Computed values

orthorhombic CsRbS₂ (Imm2) was studied in rMS-RPBEl, where its calculated Eg equals 2.40 eV.

Within r²SCAN, tetragonal CuHfPt₂ (I4/mmm) is found to have a ρph(300 K) in the ab plane of 14.49 μΩ·cm, a c-axis electron-phonon resistivity at 300 K of 5.608 μΩ·cm, an e-ph coupling constant of 0.194 and an electron MFP at 300 K of 15.01 nm.

In experiments on unstrained RuSn2 (I4/mcm), the volume is 19.37 Å³/atom (diffraction). tetragonal RuSn₂ (I4/mcm) (-2% biaxial strain in the (110) plane) was studied in HSE06, where its volume per atom equals 18.8 Å^3/atom.

rhombohedral AlInPSb (R3m) was studied in PBEsol, where its volume per atom equals 27.1 Å^3/atom.

Within LDA, tetragonal K₂O₂Zn (I4/mmm) is found to have a mh* (harmonic average over directions) of 2.013 m_e, a Voigt–Reuss–Hill shear modulus of 16.71 GPa, an E_Hill of 45.09 GPa, a c11 of 61.03 GPa and a c12 of 36.19 GPa.

Mg3ZnO2S2 (C2) was studied in LDA (remark: doubtful: it includes the strain energy of another functional's geometry), where its heat of formation equals -1.95 eV atom⁻¹.

HfW2O8 (C2/m) was studied in HSE06, where its calculated Eg^dir equals 5.135 eV.

Within PBEsol, orthorhombic Ge₃O₈Ti (Pmmm) is found to have a volume per atom of 9.7 Å^3/atom.

Within Stillinger-Weber (force field), Cd3Zn3SeTe5 (P3m1) (at 1.5 GPa) is found to have a wavenumber of the lowest-lying optical phonon at the Brillouin zone centre (negative if imaginary) of 27.66 cm^-1.

monoclinic PdPtTe₂ (C2/m) was studied in r²SCAN, where its volume per atom equals 21.9 Å^3/atom.

Within PBEsol+DMFT, MnSe (Cmc21) is found to have a largest screened d-shell local moment in the paramagnetic phase of 4.776 μ_B and a largest instantaneous d-shell moment m_inst of 4.799 μ_B.

Experiment gives unstrained CdS (F-43m) a volume of 24.81 Å³/atom (diffraction). cubic CdS (F4̄3m) (+0.8% uniaxial strain along [111]) was studied in PBEsol, where its volume per atom equals 24.8 Å^3/atom.

Within HSE06, monoclinic AlZn (Cm) is found to have a calculated Eg of 0.00 eV.

hexagonal NiPY (P6₃/mmc) was studied in PBEsol, where its heat of formation equals -1.30 eV atom⁻¹.

Within PBEsol, rhombohedral CdMgO₂ (R3m) (remark: doubtful) is found to have a static εr of 8.7.

tetragonal BInN₂ (P4̄m2) (-0.75% biaxial strain in the (110) plane) was studied in PET-MAD-S 1.6 (machine-learned potential), where its ΔE vs. the undeformed cell equals 1.326 meV/atom and its direction-averaged in-plane stress σip (positive for tension) equals -2.841 GPa.